First-principles data

formula & space group & method & calculated electronic band gap [eV] & lab value \\
\hline
schafarzikite-type zinc antimonite & - & DFT-HSE06 & 3.5 & - \\
PtIn & P6/mmm & DFT-PBE & 0.0 & - \\
rhombohedral Hg$_2$InTaO$_6$ & R$\bar{3}$, no. 148 & DFT-HSE06 & 2.6 & - \\
α-sodium aluminate & R$\bar{3}$m, no. 166 & GW (G0W0@r2SCAN) & 8.5 & - \\
Ca3O2(CN2) & P-3m1 & DFT-r2SCAN & 3.9 & - \\
β-tin tungstate & - & DFT-r2SCAN & 4.0 & band gap = 2.7 eV (β, approximate) \\
trigonal CdSb$_2$O$_6$ & P$\bar{3}$1c, no. 163 & DFT-HSE06 & 1.8 & CdSb2O6 (P-31m): band gap = 3.48 eV (powder, diffuse reflectance) \\
Sr2(O2)Cl2 & C2/m & DFT-HSE06 & 5.4 & - \\
calcite CaCO3 & R-3c & DFT-HSE06 & 7.1 & - \\
defect chalcopyrite CdAl2Te4 & I-4 & HSE06+D3 & 2.5 & - \\
monoclinic PbAlF$_5$ & P2/c, no. 13 & DFT-HSE06 & 7.0 & - \\
cubic NaBa$_4$B$_3$N$_6$ & Im$\bar{3}$m, no. 229 & DFT-HSE06 & 3.2 & - \\